How well do first-principles methods describe C10H5Cl2NO2 (P-1)?

Volume
- calculated, HSE06+D3: 11.76 Å³/atom
- calculated, rVV10: 11.18 Å³/atom
- calculated, r2SCAN+rVV10: 11.03 Å³/atom
- calculated, r2SCAN+D3(BJ): 11.2 Å³/atom
- calculated, PET-OMat-S+D3(BJ) (machine-learned potential): 11.24 Å³/atom
- experiment: 11.82 Å³/atom (173 K, diffraction)